DFT results

crystal & symmetry & functional & atomic volume [A^3/atom] & experiment \\
\hline
ErBiW2O9 & Pnma, #62 & optB88-vdW & 13.8 & volume = 13.79 Å³/atom (293 K, diffraction) \\